Computed values

Task: estimate the MACE-MPA-0 (machine-learned potential) result for Mg3Hf2O7 (#36) (+3% (001) biaxial strain).
Answer: E_strain 17.80 meV/atom and average in-plane stress (tensile positive) 8.003 GPa

Task: estimate the GGA-PBEsol result for FeAsS (iron arsenic sulfide) (#14) (-1.5% (001) biaxial strain).
Answer: cell length a 5.570 Å, unit cell dimension b 5.503 Å, cell length c 5.692 Å, density 6.669 g/cm3, average nearest-neighbour interatomic distance 2.197 Å and minimum first-shell distance around As 2.312 Å
As measured, FeAsS (P21/c) has a = 5.761, b = 5.684, c = 5.767 Å (single crystal, 298 K, single-crystal X-ray diffraction, on the paper's own axes). As measured, unstrained FeAsS (arsenopyrite, P21/c) has a density of 6.162 g/cm³ (X-ray density).